Relaxed structures from a DFT study of B on Se's site in GeAsSe (Pnna)

They can include metastable forms and reference structures, such as a clean host or a free molecule. Learned potentials proposed many of the starting structures, and made any amorphous part.

A periodic cell (As16BGe16Se15, charge +2, net moment 1 μB), relaxed in HSE06:
48
Lattice="10.1717 0 0 0 10.1885 0 0 0 11.9088" pbc="T T T"
Se 7.275 1.617 1.31
Se 5.325 8.596 1.31
Se 0.522 8.607 1.417
Se 2.128 1.791 1.485
As 8.067 5.906 1.621
As 4.481 4.526 1.757
As 9.876 4.288 2.032
As 2.595 6.07 2.129
Ge 6.378 10.155 2.74
Ge 1.267 0.119 2.904
Ge 9.252 7.566 2.974
Ge 8.551 2.548 3.09
Ge 3.653 2.679 3.055
Ge 4.012 7.769 3.113
Ge 6.318 5.227 3.241
Ge 0.79 5.543 3.888
As 9.666 0.842 4.449
As 4.77 0.951 4.413
As 8.03 9.208 4.364
As 2.965 9.477 4.483
Se 7.07 3.507 4.675
Se 5.544 6.894 4.712
Se 2.029 3.234 4.875
B 1.326 4.892 5.864
Se 2.544 6.293 6.838
Se 10.066 3.781 6.975
Se 8.146 6.807 7.112
Se 4.612 3.331 7.191
As 0.412 9.385 7.333
As 5.551 9.37 7.326
As 2.201 0.896 7.396
As 7.245 0.939 7.384
Ge 3.77 5.035 8.555
Ge 8.919 5.179 8.605
Ge 1.359 7.582 8.688
Ge 6.674 7.725 8.745
Ge 1.171 2.613 8.806
Ge 6.081 2.501 8.869
Ge 8.903 0.035 8.953
Ge 3.876 10.165 8.954
As 5.478 6.027 10.044
As 7.195 4.282 10.129
Se 3.072 8.288 10.15
Se 9.674 1.835 10.277
As 2.164 4.295 10.273
As 0.373 5.991 10.251
Se 4.719 1.503 10.542
Se 8.02 8.657 10.474

A periodic cell (As16BGe16Se15, charge +3), relaxed in DD-RSH-CAM with forces of up to 0.12 eV/Å left:
48
Lattice="10.1717 0 0 0 10.1885 0 0 0 11.9088" pbc="T T T"
Se 7.209 1.69 1.302
Se 5.363 8.592 1.305
Se 0.534 8.519 1.392
Se 2.095 1.782 1.481
As 7.962 5.846 1.535
As 4.531 4.448 1.76
As 9.887 4.366 1.979
As 2.673 6 2.091
Ge 8.771 7.909 2.473
Ge 6.29 0.054 2.724
Ge 1.253 0.08 2.877
Ge 3.658 2.607 3.043
Ge 8.566 2.589 3.042
Ge 4.05 7.731 3.102
Ge 6.308 5.202 3.285
Ge 1.04 5.254 3.876
As 7.991 9.28 4.301
As 9.67 0.865 4.406
As 4.727 0.915 4.454
As 2.94 9.422 4.46
Se 7.128 3.503 4.689
Se 5.563 6.892 4.729
Se 2.003 3.242 4.84
B 1.353 4.903 5.994
Se 2.574 6.298 6.9
Se 10.099 3.786 7.044
Se 8.156 6.813 7.134
Se 4.63 3.362 7.195
As 2.199 0.901 7.437
As 7.265 0.934 7.387
As 0.415 9.389 7.355
As 5.56 9.374 7.352
Ge 3.792 5.029 8.609
Ge 8.931 5.199 8.64
Ge 1.367 7.608 8.736
Ge 6.677 7.719 8.761
Ge 6.095 2.505 8.858
Ge 1.189 2.603 8.88
Ge 8.913 0.047 8.978
Ge 3.886 10.169 8.979
As 7.208 4.267 10.146
As 5.5 6.029 10.087
Se 3.091 8.302 10.186
Se 9.674 1.832 10.326
As 2.176 4.306 10.329
As 0.383 6.006 10.289
Se 4.732 1.525 10.542
Se 8.042 8.643 10.475

A periodic cell (As16BGe16Se15, charge +1), relaxed in DD-RSH-CAM:
48
Lattice="10.1717 0 0 0 10.1885 0 0 0 11.9088" pbc="T T T"
Se 7.594 1.376 1.239
As 3.09 5.881 1.284
As 4.723 4.103 1.408
Se 5.284 8.811 1.407
Se 2.244 1.397 1.562
As 9.767 4.238 1.641
Se 0.385 8.302 1.648
As 8.054 5.984 1.795
Ge 6.469 0.059 2.817
Ge 3.981 7.526 2.911
Ge 8.78 2.423 2.973
Ge 3.582 2.7 3.038
Ge 1.376 5.317 2.97
Ge 1.222 10.073 3.049
Ge 6.235 5.016 3.082
B 0.891 7.261 3.485
Ge 9.041 7.473 3.502
As 5.214 1.468 4.441
Se 6.966 3.191 4.543
As 2.311 8.445 4.476
As 9.718 0.829 4.589
Se 2.242 3.848 4.612
Se 5.377 6.585 4.597
As 7.896 9.321 4.59
Se 9.766 3.54 7.235
Se 2.921 6.711 7.314
Se 7.969 6.697 7.26
Se 4.69 3.499 7.366
As 2.159 0.894 7.513
As 0.408 9.336 7.508
As 7.194 0.921 7.583
As 5.458 9.351 7.556
Ge 8.867 5.105 8.745
Ge 3.798 5.129 8.811
Ge 1.028 2.587 8.885
Ge 1.492 7.667 8.95
Ge 6.59 7.676 8.938
Ge 6.094 2.565 9.041
Ge 8.909 0.016 9.116
Ge 3.785 0.033 9.167
As 0.363 5.981 10.331
As 2.086 4.248 10.354
As 7.213 4.284 10.392
As 5.486 6.022 10.367
Se 9.819 1.637 10.561
Se 2.842 8.645 10.637
Se 8.022 8.6 10.594
Se 4.659 1.62 10.679

A periodic cell (As16BGe16Se15, charge +2, net moment 1 μB), relaxed in DD-RSH-CAM with forces of up to 0.13 eV/Å left:
48
Lattice="10.1717 0 0 0 10.1885 0 0 0 11.9088" pbc="T T T"
Se 7.26 1.617 1.315
Se 5.327 8.589 1.302
Se 0.529 8.606 1.41
Se 2.125 1.791 1.475
As 8.067 5.903 1.602
As 4.474 4.524 1.75
As 9.881 4.286 2.021
As 2.589 6.071 2.126
Ge 6.375 10.148 2.738
Ge 1.263 0.123 2.894
Ge 9.253 7.562 2.964
Ge 8.556 2.544 3.08
Ge 3.644 2.677 3.054
Ge 4.014 7.77 3.105
Ge 6.32 5.226 3.23
Ge 0.778 5.543 3.883
As 4.779 0.961 4.417
As 8.039 9.214 4.361
As 9.676 0.851 4.455
As 2.972 9.492 4.47
Se 7.068 3.503 4.659
Se 5.548 6.893 4.702
Se 2.035 3.231 4.886
B 1.321 4.894 5.864
Se 2.544 6.287 6.851
Se 10.076 3.777 6.995
Se 8.151 6.808 7.124
Se 4.615 3.332 7.192
As 0.399 9.384 7.324
As 5.555 9.382 7.334
As 2.194 0.889 7.403
As 7.252 0.948 7.379
Ge 3.773 5.031 8.561
Ge 8.921 5.175 8.613
Ge 1.354 7.589 8.689
Ge 6.674 7.729 8.748
Ge 1.171 2.607 8.82
Ge 6.078 2.494 8.874
Ge 8.903 0.043 8.954
Ge 3.872 10.157 8.963
As 7.19 4.278 10.137
As 5.478 6.031 10.05
Se 3.071 8.281 10.155
Se 9.67 1.836 10.289
As 2.159 4.301 10.28
As 0.37 6.002 10.259
Se 4.713 1.498 10.547
Se 8.038 8.649 10.467
